Simulation summary

HSE run on Zn5HgSe3Te3 (P3m1, no. 156) finished: V/N = 27.0 Å3/atom
GGA-PBEsol run on CaLaAgSe3 (P21/m, no. 11) finished: V/N = 26.0 Å3/atom
PBE0 run on zinc-blende CuCl (F-43m) finished: calculated lowest direct band-gap energy E_dir = 2.376 eV; vs measured: band gap 3.4 eV (sphalerite, 4.2 K, direct)
N12 run on Hf5Cd3 (P4/mmm, no. 123) finished: V/N = 21.0 Å3/atom
GGA-PBEsol run on Ca2Pt2Pd2P3 (I-4m2) finished: DOS near E_F (about ±0.2 eV) = 0.415 states/eV per atom
r2SCAN+D3(BJ) run on ScOBr (C2/m), on the lattice of ScOI finished: calculated lowest direct band-gap energy E_dir = 3.649 eV
GGA-PBEsol run on K2LiP (Cmcm, no. 63) finished: polycrystalline transverse sound velocity = 2.438 km s⁻¹, Debye temperature from elastic constants = 266.6 K
EAM (force field) run on MgCo2 (Fd-3m) finished: V/N = 14.6 Å3/atom
GGA-PBEsol run on W2GaC (R-3m, no. 166) finished: V/N = 13.0 Å3/atom
HSE06+D3 run on C28H30O2S2 (P-1), at 2 GPa finished: V/N = 8.4 Å3/atom; vs measured: C28H30O2S2 (P-1) at ambient pressure: volume 9.95 Å³/atom (293 K, diffraction)
GGA-PBEsol run on AlBN2 (P-4m2, no. 115), (110) in-plane biaxial strain of +3% finished: electron effective mass m* = 0.42 m_0
GGA-PBEsol run on HfPdAu (I4mm, no. 107), in the HfPdCu lattice finished: K_0 = 284 GPa